When V$_2$NSb (space group P6$_3$/mmc) is calculated with HSE06, the volume is 13.4 Å³ per atom.
We ran r2SCAN+rVV10 on PtIr2 (space group P-3m1) and found that its volume is 14.6 Å³ per atom.
We ran vdW-DF-cx on zinc metagermanate (space group Amm2) and found that its volume is 14.3 Å³ per atom.
When ZnCu$_5$ (space group P4/mmm) is calculated with r2SCAN, the volume is 11.8 Å³ per atom.
When FrInTe$_2$ (space group P6$_3$/mmc) is calculated with MS0, the volume is 38.7 Å³ per atom.
When IrPt3Rh4 (space group R-3m) is calculated with optB88-vdW, the volume is 14.8 Å³ per atom.
When ScZrN (space group P-6m2) (-0.75% biaxial strain in the (11-20) plane) is calculated with PBEsol, the volume is 15.3 Å³ per atom.
When CaN6 (space group Fddd) is calculated with PBEsol, the volume is 13.0 Å³ per atom.
We ran PET-OMat-S (machine-learned potential) on InAl$_2$P$_2$N (space group I$\bar{4}$m2) and found that its volume is 18.2 Å³ per atom.
When LaPtAs (space group P6$_3$/mmc) is calculated with r2SCAN+SOC, the volume is 22.5 Å³ per atom.
We ran r2SCAN on Fe4Ir (space group I4/m) (+1% uniaxial strain along [110]) and found that its volume is 12.5 Å³ per atom.
When SrLuAuSTe2 (space group Cmcm) is calculated with PET-OMAD-S+D3(BJ) (machine-learned potential), the volume is 24.6 Å³ per atom.
We ran r2SCAN on BaPdGa3 (space group I4mm) and found that its volume is 21.9 Å³ per atom.
We ran PET-OMat-S (machine-learned potential) on Ta5NbN6 (space group P-62m) and found that its volume is 10.8 Å³ per atom.
When NiZrF$_6$ (space group Fm$\bar{3}$m) is calculated with PET-OMat-S (machine-learned potential), the volume is 16.5 Å³ per atom.
We ran PET-OMAD-S (machine-learned potential) on RuPdSi (space group F$\bar{4}$3m) and found that its volume is 14.5 Å³ per atom.
We ran rVV10 on AlSiTe$_3$ (space group C2/m) (under biaxial strain of +1% in the (001) plane) and found that its volume is 30.5 Å³ per atom.
When ZrO2 (space group P42/nmc) (-2% biaxial strain in the (100) plane) is calculated with rigid-ion Morse (force field) (remark: doubtful), the volume is 10.7 Å³ per atom. Experiment gives unstrained ZrO2 (P42/nmc) a volume of 11.13 Å³/atom (diffraction).
We ran HISS on HfZrW2V4Ge4 (space group I4mm) and found that its volume is 15.1 Å³ per atom.
We ran HSE06 on CaMgSb (space group I4/mmm) and found that its volume is 26.8 Å³ per atom.
When WVN (space group C2/m) is calculated with r2SCAN+SOC, the volume is 11.3 Å³ per atom.
We ran PET-MAD-S 1.6 (machine-learned potential) on ZnCu$_6$Si (space group P$\bar{6}$m2) and found that its volume is 11.7 Å³ per atom.
We ran PBEsol on Ga$_2$Al$_2$N$_3$As (space group Cmm2) and found that its volume is 13.4 Å³ per atom.
When La$_4$CdNiO$_4$ (space group Cmmm) is calculated with HSE06, the volume is 21.9 Å³ per atom.
When Sr$_2$YAgSe$_4$ (space group P2/m) (at 2 gigapascals) is calculated with vdW-DF-cx, the volume is 25.9 Å³ per atom.
We ran r2SCAN on c-hafnium(IV) nitride (uniaxial [110] strain of +1.5%) and found that its volume is 10.9 Å³ per atom. In experiments on unstrained Hf3N4 (I-43d), the volume is 10.75 Å³/atom (diffraction).
When GeSi$_5$ (space group I$\bar{4}$m2) (uniaxial [001] strain of -1.6%) is calculated with r2SCAN, the volume is 20.3 Å³ per atom.
We ran HSE06 on Ir$_3$Pt (space group P4/mmm) and found that its volume is 14.3 Å³ per atom.
When Au$_3$Sn (space group Pmmn) is calculated with HSE06, the volume is 19.1 Å³ per atom.
When Na$_2$Rb$_2$SSe (space group P4mm) is calculated with HSE06, the volume is 33.4 Å³ per atom.
We ran PET-OMat-S (machine-learned potential) on Cs$_2$ThCl$_4$IBr (space group Cm) and found that its volume is 40.9 Å³ per atom.
We ran PBEsol on Ti$_2$Cu$_3$ (space group C2/m) and found that its volume is 13.4 Å³ per atom. Experimentally, Ti2Cu3 (I4/mmm) has a volume of 13.77 Å³/atom (diffraction).